First-principles data

HSE predicts that L12 TiPd3 (-1% (001) biaxial strain) has a volume of 15 Å³/atom. In the lab, unstrained TiPd3 (Pm-3m) shows a volume of 13.94 Å³/atom (diffraction).
GFN1-xTB (tight binding) predicts that Mo2WSe6 [Cm] (at 1.5 GPa) (remark: doubtful: it relaxed to a cell whose proportions differ from the given one's by over 8%) has a lowest optical phonon at the zone centre (negative if imaginary) of 83.89 cm⁻¹.
r²SCAN0 gives Na2AsPS4 [P1] (uniaxial strain ∥ [001]: +2%, transverse dimensions constant) a theoretical smallest direct gap of 3.221 eV.
GAM predicts that ordered ZnSe0.25Te0.75 [Cmmm] has a density of states within about 0.2 eV of the Fermi level of 0.493 states/eV per atom.
RS-DDH predicts that Na2ScPS4 [P2/m] has a theoretical smallest direct gap of 2.170 eV.
HSE gives ScPd5Al4 [P4/mmm] (remark: doubtful: it includes the strain energy of another functional's geometry) a formation energy of -1.0 eV/atom.
r²SCAN gives FeCd2Ag [P4/mmm] (ε_biax = +3% in the (001) plane, all other strains zero) (remark: without LO-TO splitting) a highest zone-center phonon of 167 cm-1.
EAM (force field) predicts that ZrPd [P4/nmm] (remark: doubtful: it relaxed to a cell whose proportions differ from the given one's by over 8%) has a volume of 19 Å³/atom.